Computed values

r²SCAN predicts that NpGa2 (#227) (remark: doubtful) has a Voigt–Reuss–Hill shear modulus of 46.80 GPa, an E_VRH of 117.6 GPa, an elastic constant C11 of 156.8 GPa, an elastic constant C12 of 42.45 GPa, an elastic constant C44 of 40.94 GPa and a νH of 0.257.
HSE06 gives PdNiGe2 (P4mm) a calculated energy gap of 0.00 eV.
HSE06 gives Sc2FeAlC (#123) (at a pressure of 9 GPa) a calculated energy gap of 0.00 eV.
r²SCAN gives NiCo2Ge2 (P4/mbm) (at 10 GPa) a mean atomic volume of 11.4 Å3/atom.
MACE-MPA-0 (machine-learned potential) predicts that Ba3IrO6 (C2/m) (+2.4% biaxial strain in the (010) plane, other dimensions held) has an energy difference ΔE with respect to the unstrained lattice of 9.910 meV/atom and a mean biaxial stress (tension positive) of 3.532 GPa.
In experiments on ScOF (P21/c), the volume is 11.46 Å³/atom (diffraction). r²SCAN+D3(BJ) predicts that ScOF (Pmmn) has a mean atomic volume of 11.5 Å3/atom.
LDA gives Ti3VC2P2 (#164) an electronic DOS in a window of about ±0.4 eV centered on the Fermi energy of 0.457 states/eV per atom.
vdW-DF gives TiTaNiSi5 (P4/mmm) (remark: doubtful: it includes the strain energy of another functional's geometry) an E_form of 0.07 eV/atom.
HISS predicts that NbV4Ir (#216) (using the NbV4Co cell parameters) has a calculated energy gap of 0.00 eV.
PET-OMAD-S (machine-learned potential) predicts that Mg4InSe5 (#139) has a Voigt–Reuss–Hill shear modulus of 36.00 GPa, an E_VRH of 89.85 GPa, an elastic constant C11 of 110.3 GPa, an elastic constant C12 of 42.42 GPa, an elastic constant C13 of 29.78 GPa and an elastic constant C33 of 110.5 GPa.
GGA-PBEsol gives Ir3Pb7 (#229) (using the Ir3Sn7 cell parameters) a reflectivity at 589 nm of 54.46 %, a n(589 nm) of 4.522, an extinction coefficient at 589 nm of 3.038, a n(193 nm) of 1.160 and an extinction coefficient at 193 nm of 2.646.
MEAM (force field) predicts that Co5Al6 (#71) (under uniaxial strain of -0.8% in the [100] direction) has an energy difference ΔE with respect to the unstrained lattice of 0.642 meV/atom and a uniaxial tensile stress (negative in compression) of -2.067 GPa.
MACE-MPA-0 (machine-learned potential) predicts that MgCdZn2O4 (#160) has a mean atomic volume of 13.4 Å3/atom.
GGA-PBEsol gives Hf6GeAs2 (#143) a calculated energy gap of 0.00 eV.
GGA-PBEsol gives SrPb5Se6 (#12) an E_form of -0.78 eV/atom.
HSE06+D3(BJ) gives TiVHf2S8 (#164) (remark: doubtful: the gap is so narrow that the bands may be inverted) a hole eff. mass (directional harmonic avg.) of 0.110 m_0.
TM predicts that PtAs (P63/mmc) has an E_form of -0.21 eV/atom.
r²SCAN predicts that Mo2Al3 (#139) (biaxially strained by -1.2% in the (001) plane) has an a of 3.287 Å, a unit cell dimension c of 13.94 Å, a mass density of 6.019 g/cm³, an average nearest-neighbor distance ⟨dNN⟩ of 2.650 Å, a shortest Al–neighbor distance in the first coordination shell of 2.656 Å and a maximum distance from Al to its first-shell neighbors of 2.957 Å.
GGA-PBEsol predicts that YAg4Ga (#65) has an E_form of -0.23 eV/atom.
PBE0 predicts that MgNbFeAl (#216) (using the MgNbRuAl cell parameters) has a net magnetization of 0.00 μB/atom.
GGA-PBEsol gives Pb8S5SeTe2 (P2/m) (+1.5% uniaxial strain along [001]) an energy difference ΔE with respect to the unstrained lattice of 0.842 meV/atom and a uniaxial tensile stress (negative in compression) of 0.721 GPa.
GGA-PBEsol predicts that LaHg2Cd (#225) has a mean atomic volume of 24.3 Å3/atom.
PET-OMAD-S+D3(BJ) (machine-learned potential) predicts that Ga5Al2As5Sb2 (#160) has a compression modulus of 64 GPa.
LDA predicts that hcp Al (#194) ([0001] axis strained by +1.6%, remaining dimensions unchanged) (remark: doubtful: the k-mesh, or the interpolation on it, may be too coarse) has an energy difference ΔE with respect to the unstrained lattice of 2.497 meV/atom and a uniaxial tensile stress (negative in compression) of 2.678 GPa.
MS2 predicts that GeSe2 (P3121) has a mean atomic volume of 27.0 Å3/atom.
r²SCAN0 predicts that LiAg2TaSe4 (#82) has a calculated energy gap of 2.89 eV.
PET-OMat-S (machine-learned potential) predicts that Co3Zn2Pb (P-3m1) has an elastic constant C44 of 48.29 GPa, a νH of 0.339, a longitudinal wave speed cL in a polycrystal of 4.496 km/s, a S-wave velocity of the polycrystalline material of 2.218 km/s and a θD from the mean sound velocity of 311.2 K.
r²SCAN predicts that TlFeF6 (#148) has an E_form of -2.28 eV/atom.
DD-r²SCANH gives SiCl4 (I-43m) a strong-absorption onset (α = 10 μm⁻¹) of 11.04 eV, an extinction coefficient at 589 nm of 0.000 and an extinction coefficient at 193 nm of 0.000.
rev-vdW-DF2 predicts that Pt3ZrTeSe7 (#156) (at a pressure of 2 GPa) has a mean atomic volume of 21.6 Å3/atom.
GGA-PBEsol predicts that CrMg2AuN (#123) (remark: not the ground state) has a compression modulus of 94 GPa.
GGA-PBEsol gives Cd3Zn2Se3TeS (#8) an E_form of -0.55 eV/atom.